DFT results

Within PBEsol, ScCd3AlO6 (R3m, no. 160) (P = 4 GPa) is found to have a volume per atom of 12.8 Å³ per atom.
Within LAK, TiNbAl6 (C2/m, no. 12) (remark: doubtful: it includes the strain energy of another functional's geometry) is found to have a heat of formation of -0.46 eV/atom.
Within vdW-DF2, SrYAl2Ga2 (Imm2, no. 44) is found to have a heat of formation of -0.35 eV/atom.
Within r²SCAN, RbBrCl2 (P63/mmc, no. 194) is found to have an orientationally averaged electronic relative permittivity εr,∞ of 2.371, a directionally averaged long-wavelength refractive index of 1.540 and a refractive index difference ne − no of 0.479.
Within rev-vdW-DF2, Ba2CuAg (R3m, no. 160) is found to have a volume per atom of 38.4 Å³ per atom.
L10 MnPd was studied in r²SCAN, where its lattice parameter a equals 2.892 Å, its unit cell dimension c equals 3.559 Å, its D_calc equals 9.005 g/cm^3 and its mean nearest-neighbour distance equals 2.710 Å. As measured, MnPd (P4/mmm) has a = 2.877, c = 3.585 Å (diffraction).
Within HISS, Ga7P2Bi3Sb2 (R3m, no. 160) is found to have a calculated electronic band gap of 0.00 eV.
GaN (under +6.75% shear between [11-20] and [1-100]) was studied in HISS, where its calculated lowest direct band-gap energy E_dir equals 3.820 eV. In the lab, unstrained GaN (P63mc) shows a band gap of 3.44 eV (direct).
Ru2RhNi (P2/m, no. 10) was studied in optB86b-vdW, where its mean magnitude of the group velocity on the Fermi surface equals 3.462 10⁵ m/s.
As4Se5 (P21/m, no. 11) (P = 1.5 GPa) was studied in rSCAN, where its calculated lowest direct band-gap energy E_dir equals 1.434 eV.
LuAuF6 (R-3, no. 148) was studied in PBEsol, where its heat of formation equals -2.33 eV/atom.
Within GLLB-SC, CdZn3SSe3 (Cm) is found to have a me* of 0.12 mₑ.
Within RPA@r²SCAN, half-Heusler ZrIrAs is found to have a heat of formation of -0.98 eV/atom.
Within PBEsol, Ru3Ir2Ag (P3m1, no. 156) is found to have a heat of formation of 0.14 eV/atom.
Sn2Pb3Si3 (R3m) was studied in r²SCAN, where its D_calc equals 6.815 g/cm^3, its mean nearest-neighbour distance equals 2.725 Å, its lattice parameter a equals 3.757 Å, its unit cell dimension c equals 56.40 Å and its average distance from the Pb site to its 4 nearest neighbors equals 3.294 Å.
ZrSnPt3Se10 (P3m1, no. 156) was studied in r²SCAN+D3(BJ), where its min. optical phonon freq. at Γ (imag. as negative) equals 16.39 1/cm.
Within PBEsol, Sc3In3SnGe2Al3 (P-1, no. 2) is found to have a heat of formation of -0.37 eV/atom.
Within WC, TlLaTe2 (R3m, no. 160) is found to have a harmonic mean of the directional hole effective masses of 0.282 mₑ.
Within HSE06, β-Ga2O3 (C2/m, no. 12) (under biaxial strain of +3% in the (010) plane) is found to have a calculated lowest direct band-gap energy E_dir of 3.788 eV. As measured, unstrained Ga2O3 (β, C2/m) has a smallest direct gap of 4.9 eV (ARPES).
Within r²SCAN, PdIn (P63/mmc, no. 194) (remark: without LO-TO splitting) is found to have a highest Γ-point phonon frequency of 186 1/cm.
TiCu2Pd (P4/mmm, no. 123) was studied in HSE06, where its net magnetization equals 0.47 μB per atom.
Within r²SCAN, Sr2Mg3CdIn2Sn2 (C2, no. 5) is found to have a volume per atom of 27.8 Å³ per atom.
SrZnAgSn2 (I-4m2, no. 119) was studied in WC, where its volume per atom equals 24.3 Å³ per atom.
Within HSE06, BaSrCa2O4 (Cmmm) is found to have a maximum zone-centre phonon frequency ω_max of the modelled cell of 497.4 1/cm.